At the GGA-PBEsol level, VTi₂Hf₂N₅ (I4/mmm) (-1% biaxial strain in the (001) plane) shows a strain normal to the (001) plane of 0.426 %.

At the revPBE level, an ultrathin sheet of CdBrI (+1.6% biaxial strain in its plane) shows a theoretical smallest direct gap of 2.791 eV.

According to GGA-PBE, GeSe₂ (I4̄2d) (+4.5% uniaxial strain along [001], other dimensions held) has a mean distance to the nearest neighbour of 2.413 Å, a shortest distance from Se to its first shell of neighbours of 2.413 Å and a longest distance from Se to its first shell of neighbours of 2.413 Å.

According to HSE06@PBE, Ba₂SiN₂Cl₂ (C2/m) (at 2 GPa) has a theoretical band gap of 3.93 eV.

At the GGA-PBE level, GeSi₅N₈ (Pm) (-1% uniaxial strain along [010]) shows a volume of 10.9 Å³ per atom.

At the PET-OMAD-S (machine-learned potential) level, Li₆SiMoO₈ (Pm) (+1.5% biaxial strain in the (001) plane) shows a volume of 10.7 Å³ per atom.

At the PET-OMAD-S+D3(BJ) (machine-learned potential) level, PbSi₅C₆ (P31m) shows a lowest optical phonon at the zone centre (negative if imaginary) of 157.4 cm⁻¹.

At the GGA-PBEsol level, NbP (P-6m2) (+0.75% biaxial strain in the (0001) plane) shows a volume of 15.7 Å³ per atom.

According to rev-vdW-DF2, NbTiN₂ (I4₁/amd) has a formation energy of -1.59 eV per atom.

At the GGA-PBEsol level, PbInI₃ (Cmcm) shows a formation energy of -0.72 eV per atom.

According to GGA-PBE, Al₈CuRh₂Ti (Cmmm) (+3% uniaxial strain along [001]) has a theoretical band gap of 0.00 eV.

At the PBEsol+D3 level, Al₂SeS (R3m) shows a theoretical smallest direct gap of 2.339 eV.

At the PET-OMat-S (machine-learned potential) level, Al4C2Ge (R3m) (at 8 GPa) shows a volume of 13.4 Å³ per atom.

At the r2SCAN+rVV10 level, β-V₂O₅ shows a theoretical smallest direct gap of 2.112 eV. As measured, V2O5 (Pmmn) has a smallest direct gap of 2.3 eV (powder, diffuse reflectance).

According to MACE-MPA-0 (machine-learned potential), Cd₂Mg₂SiGeO₈ (Imm2) (remark: without LO-TO splitting) has a highest zone-center phonon frequency of 763 cm⁻¹.

At the PET-OMat-S (machine-learned potential) level, In₂Sc₅N₇ (I4/mmm) shows a volume of 12.0 Å³ per atom.

At the GGA-PBEsol level, SrC₂N₂Te₂ (C2/c) shows a density of 4.069 g/cm³, a mean distance to the nearest neighbour of 1.633 Å, a lattice constant a of 11.22 Å, a lattice constant b of 6.888 Å, a lattice constant c of 8.341 Å and a β of the conventional cell of 90.65 °.

According to GGA-PBE, an ultrathin sheet of HfSSe has a hole mass (harmonic mean over directions) of 0.189 m_e and a mean in-plane Young's modulus of the sheet of 72.56 N/m.

At the optB88-vdW level, chalcopyrite-type LiPN₂ shows a volume of 9.4 Å³ per atom. Measurements on it find a volume of 9.31 Å³/atom (diffraction).

According to r2SCAN meta-GGA, TaFeO₄ (F222) has a hole mass (harmonic mean over directions) of 1.804 m_e and a largest spin moment on one atom of 3.840 μB. Experiment gives TaFeO4 (P42/mnm) an ordered moment of 2.96 μB (for Fe, 77 K).

According to vdW-DF-C09, CuSe (Cmcm) (-0.8% biaxial strain in the (001) plane) has a volume of 19.3 Å³ per atom. Measurements on unstrained CuSe (P63/mmc) find a volume of 19.31 Å³/atom (diffraction).

According to PW91, Zn₂Sb (P4/nmm) has a density of states within about 0.2 eV of the Fermi level of 0.443 states/eV per atom.

At the GGA-PBE level, B2 AlCo shows a bulk modulus of 179 GPa. As measured, it has a bulk modulus of 162 GPa (CsCl type).

According to r2SCAN meta-GGA, HfMoV2O8 (P2) has a density of states within about 0.4 eV of the Fermi level of 0.510 states/eV per atom, a spin polarisation near the Fermi level of 98.94 % and a largest spin moment on one atom of 1.346 μB.